DFT results

Formula	Symmetry	System	Functional	Remark	Result	measured
rock salt NaBr	-	-2% uniaxial strain along [110]	r²SCAN	-	directionally averaged hole effective mass (harmonic mean) 1.067 mₑ; strain energy per atom 1.010 meV atom⁻¹; σ (uniaxial, tension positive) -0.683 GPa	-
Rh₃Zn₂In	P4/mmm	-	PET-OMat-S (machine-learned potential)	-	B_0 158 GPa	-
LaY₂In₃	P4/mmm	-	WC	-	cell volume per atom 26.9 Å^3/atom	-
IrRh	P4/mmm	-	vdW-DF	-	electronic density of states near the Fermi level (within about 0.2 eV) 1.269 states/eV per atom; mean magnitude of the group velocity on the Fermi surface 5.384 10⁵ m/s; unscreened plasma energy averaged over polarisation directions 9.235 eV; Drude plasma frequency for light polarized in the basal plane 9.339 eV; Drude ħω_p (c-axis component) 9.024 eV; ⟨ρλ⟩ (orientational average) 3.794 10⁻¹⁶ Ω m²	-
LaMnCoP2	I-4m2	-	BLYP	-	electronic density of states near the Fermi level (within about 0.2 eV) 0.711 states/eV per atom	-
Ni₃ZnAl₂	P4/mmm	-	HSE	-	cell volume per atom 11.8 Å^3/atom	-
BiN₂F₅	Immm	+2.4% shear strain between [010] and [100]	LDA	doubtful: it relaxed to a cell whose proportions differ from the given one's by over 8%	frequency of the lowest Γ-point optical mode (negative values denote imaginary frequencies) 46.06 cm-1	-
ordered GaSe₀.₅S₀.₅	P1	-	r²SCAN+D3(BJ)	-	ρ_calc 4.494 g/cm³; mean nearest-neighbour (NN) spacing 2.364 Å; a 6.364 Å; length of lattice vector b 6.364 Å; lattice constant c 8.189 Å; average distance from S to its 3 nearest neighbors 2.338 Å	-
zinc blende BeSe	F-43m	+2.4% biaxial strain in the (111) plane, other dimensions held	HSE	without LO-TO splitting	highest Γ-point phonon frequency 494 cm-1	BeSe (F-43m): highest zone-centre phonon 501 cm⁻¹ (film, Raman scattering)
Al₃B₂As₅	R3m	-	vdW-DF2	doubtful: it includes the strain energy of another functional's geometry	E_f -0.18 eV atom⁻¹	-
Ba₂TlNbO₆	I4/m	-	GGA-PBEsol	without LO-TO splitting	highest Γ-point phonon frequency 754 cm-1	-
Pb2Zn2SeSTe2	Pm	-	r²SCAN	-	E_f -0.57 eV atom⁻¹	-